crystal & symmetry & system & functional & result & expt. \\
\hline
BiLi$_{2}$NbO$_{6}$ & R3, No. 146 & - & SevenNet-l3i5 (machine-learned potential) & shear modulus (Hill average) 19.00 GPa; Young's modulus (Hill average) 52.11 GPa; elastic constant C11 156.2 GPa; elastic constant C12 85.04 GPa; elastic constant C13 20.36 GPa; elastic constant C33 91.72 GPa & - \\
GeHf$_{2}$N$_{8}$Si$_{2}$Zr & C2, No. 5 & uniaxial strain ∥ [010]: +1% & PBEsol & lattice constant a 9.322 Å; lattice constant b 7.482 Å; lattice constant c 6.582 Å; density 6.853 g/cm³; mean distance to the nearest neighbour 1.810 Å; shortest distance from Si to its first shell of neighbours 1.710 Å & - \\
Pb2CaI6 & P3m1 & - & rev-vdW-DF2 & electron effective mass 0.34 electron masses & - \\
corundum-type In$_{2}$O$_{3}$ & - & biaxial ε$_{∥}$ = +3%, (0001) plane & CHGNet 0.3.0 (machine-learned potential) & volume 13.5 Å³ per atom & unstrained In2O3 (R-3c): volume 12.61 Å³/atom (diffraction) \\